SnCdPb₂Te₄ (R3m, rhombohedral), uniaxial strain ∥ [0001]: +1% / SevenNet-l3i5 (machine-learned potential) (remark: without LO-TO splitting) / highest-frequency Γ mode without LO–TO splitting: 120 1/cm
Na2TlPO4 (Imm2) / evGW@r²SCAN / calculated smallest direct gap: 6.092 eV
SrCs₂F₄ (I4/mmm, tetragonal), +1% biaxial strain parallel to (001) / HSE06 / wavenumber of the lowest-lying optical phonon at the Brillouin zone centre (negative if imaginary): 16.30 1/cm
AgBrCl (P21/m) / rVV10 / mean atomic volume: 26 A^3/atom
Hg₂CdSSe₂ (Cmc2₁, orthorhombic) / PET-OMat-S (machine-learned potential) (remark: without LO-TO splitting) / highest-frequency Γ mode without LO–TO splitting: 252 1/cm
Ga₅FeHf (P4/mmm, tetragonal), uniaxial strain ∥ [100]: -3.6% / HSE12s / mean atomic volume: 15 A^3/atom
Al₂PtIr (Fm-3m, cubic) / PBEsol / mean atomic volume: 14 A^3/atom
PtScMg (I4mm, tetragonal) / r²SCAN+rVV10 / formation energy from the elements: -0.8 eV per atom
AlRu₃Ti₂ (Cmmm, orthorhombic) / r2SCAN / formation energy from the elements: -0.9 eV per atom
Ti₂HfTe₆ (P-31m, trigonal), -3% biaxial strain in (0001), no Poisson relaxation / r²SCAN+D3(BJ) (remark: doubtful: two programs disagree under rVV10) / strain-induced change in total energy: 17.78 meV/atom
Al₂Cu₂S₂TeSe (P1, triclinic) / LAK (remark: doubtful: it includes the strain energy of another functional's geometry) / formation energy from the elements: -0.8 eV per atom
Ta2CrIr (P4/mmm), -3.6% biaxial strain in the (001) plane, other dimensions held / r²SCAN-L / D(E) averaged from about 0.2 eV below to about 0.2 eV above EF: 0.591 states/eV per atom / ⟨vF⟩: 3.949 10⁵ m/s / strain-induced change in total energy: 71.46 meV/atom / avg. in-plane stress (+ = tension): -21.89 GPa
AuRuZrSc (P4mm, tetragonal) / vdW-DF3-opt2 (remark: doubtful) / ⟨vF⟩: 3.592 10⁵ m/s
CaLaAu2As2 (P-3m1) / SevenNet-0 (machine-learned potential) (remark: without LO-TO splitting) / highest-frequency Γ mode without LO–TO splitting: 152 1/cm
TiZrGe₂O₈ (Immm, orthorhombic) / r²SCAN+D3(BJ)-ATM / direction-averaged optical dielectric constant: 4.914 / directionally averaged long-wavelength refractive index: 2.217
La₂AsS (P4/mmm, tetragonal) / AM05 / mean atomic volume: 27 A^3/atom
AuKS (Pnma, orthorhombic) / PBEsol (remark: without LO-TO splitting) / highest-frequency Γ mode without LO–TO splitting: 342 1/cm
GaAgO₂ (I-42d, tetragonal), uniaxial strain ∥ [110]: -1.2% / r2SCAN / mean atomic volume: 14 A^3/atom [expt.: unstrained GaAgO2 (Pna21): volume = 13.59 Å³/atom (293 K, diffraction)]
W₂VTa₃C₃ (P3m1, trigonal) / PET-OMat-S (machine-learned potential) / formation energy from the elements: -0.4 eV per atom
Ga₂Ni₄ScY (P-6m2, hexagonal) / SevenNet-l3i5 (machine-learned potential) / mean atomic volume: 16 A^3/atom
PbLu₂I₂ (R-3m, rhombohedral), -2.25% biaxial strain in (0001), no Poisson relaxation / rVV10 / D(E) averaged from about 0.2 eV below to about 0.2 eV above EF: 0.227 states/eV per atom / strain-induced change in total energy: 8.541 meV/atom / avg. in-plane stress (+ = tension): -1.723 GPa
rutile NbO₂, with the lattice vectors of MoO₂ / LDA+U / D(E) averaged from about 0.2 eV below to about 0.2 eV above EF: 0.773 states/eV per atom
SnAl₇Ba₂ (P-4m2, tetragonal), with the lattice vectors of Ba₂Al₇Ge / r2SCAN / phonon-induced electrical resistivity parallel to the basal plane at 300 K: 13.35 micro-ohm cm / c-axis resistivity due to electron-phonon scattering at 300 K: 100.3 micro-ohm cm / EPC constant λ: 0.345 / mean free path le of conduction electrons at 300 K: 12.03 nm
BaHfP2O8 (C2/m) / PBEsol (remark: without LO-TO splitting) / highest-frequency Γ mode without LO–TO splitting: 1173 1/cm